formula & space group & case & method & remark & result & experimental value \\
\hline
dicalcium cuprate & Immm & - & r2SCAN+U & - & formation enthalpy -2.48 eV/atom & - \\
trigonal cesium nitrate & - & - & DFT-PBEsol & - & formation enthalpy -1.12 eV/atom & formation enthalpy -118.11 kcal/mol (298 K) \\
Bi4Si3O12 & I-43d & - & r2SCAN0 & - & formation enthalpy -2.17 eV/atom & - \\
Cs2CO3 & P21/c & - & revPBE & - & formation enthalpy -1.63 eV/atom & formation enthalpy -274.2 kcal/mol (298 K) \\
galenobismutite (PbBi2S4) & - & - & r2SCAN+D4, Reuss's bound, as under hydrostatic pressure & - & B_0 20 GPa & bulk modulus 51 GPa (galenobismutite, single crystal, third-order Birch-Murnaghan fit to 20.9 GPa, X-ray diffraction under pressure) \\
trititanic acid & C2/m & - & B3LYP & - & cell length a 16.526 Å; length of lattice vector b 3.742 Å; unit-cell parameter c 9.527 Å; angle β between lattice vectors a and c 99.79 deg & - \\
EuIrGe3 & I4mm & - & DFT-PBE & - & isotropic shear modulus 42.1 GPa; isotropic Young's modulus 110 GPa; isotropic Poisson ratio ν 0.303; elastic tensor component C11 160 GPa; elastic tensor component C12 46.9 GPa; elastic tensor component C13 66.2 GPa & - \\
thallium selenoiodide & P4/mnc & - & HSE06+D3 & - & calculated bandgap energy 1.78 eV & band gap 1.86 eV (tetragonal, direct) \\
K3CdB5O10 & P2_1/c & r2SCAN-optimized structure & CAM-B3LYP & - & calculated bandgap energy 8.78 eV & - \\
LiBH4 & Pnma & - & DFT-r2SCAN & - & formation enthalpy -0.37 eV/atom & formation enthalpy -186.6 kJ/mol (298 K) \\
monoclinic Cu2GeS3 & Cc & - & vdW-DF3-opt2 & - & elastic tensor component C33 132 GPa; elastic tensor component C44 27.0 GPa; elastic tensor component C66 37.9 GPa & - \\
potassium trihydrogen selenite & Pbcn & - & r2SCAN0 & - & calculated E_g (direct) 7.46 eV & optical gap 4.9 eV (single crystal, 298 K, approximate value, optical absorption edge) \\
CdCl2-type cobalt(II) chloride & - & structure optimized with r2SCAN+rVV10+U & DFT-HSE06 & - & calculated bandgap energy 4.25 eV & optical gap 3.35 eV (single crystal, charge-transfer absorption edge) \\
nickel(II) tungstate & P2/c & - & HSE06+D3 & D3 may have made this false & total (electronic + ionic) dielectric constant 14.2 & static permittivity 19.7 (298 K, epsilon33 component, 5-500 kHz) \\
Ba3Tb2P4S16 & Pbcn & - & BLYP & - & formation enthalpy -1.20 eV/atom & - \\
sulvanite Cu3VS4 & P-43m & - & DFT-HSE06 & - & calculated E_g (direct) 2.39 eV & - \\
AgBiP2Se6 & R-3 & - & r2SCAN+rVV10 & - & cohesive energy E_coh 3.14 eV/atom & - \\
orthorhombic CuGeO3 & Pmma & - & revPBE+D3 & - & μ_spin(Cu) 0.58 μ_B & - \\
Tl4CdI6 & P4/mnc & geometry from r2SCAN plus rVV10 nonlocal correlation & HISS & - & calculated E_g (direct) 2.77 eV & band gap 2.8 eV \\
h-yttrium indium oxide & - & - & HSE06+D3 & - & electronic part of the relative permittivity (ε_el) 3.78 & - \\
c-boron arsenide & - & - & DFT (LDA) & - & total (electronic + ionic) dielectric constant 9.8 & - \\
Ni4B3 & Pnma & - & vdW-DF2 & - & cell length a 12.262 Å; length of lattice vector b 3.028 Å; unit-cell parameter c 6.782 Å & a = 11.954, b = 2.982, c = 6.568 Å (diffraction, on the paper's own axes) \\
columbite magnesium niobate & - & - & r2SCAN+D4 & - & cell length a 14.188 Å; length of lattice vector b 5.698 Å; unit-cell parameter c 5.017 Å & a = 14.188, b = 5.7, c = 5.033 Å (diffraction, on the paper's own axes) \\
YAG (Y3Al5O12) & Ia-3d & - & vdW-DF-cx & - & formation enthalpy -3.43 eV/atom & formation enthalpy -7177 kJ/mol (298 K, calorimetry) \\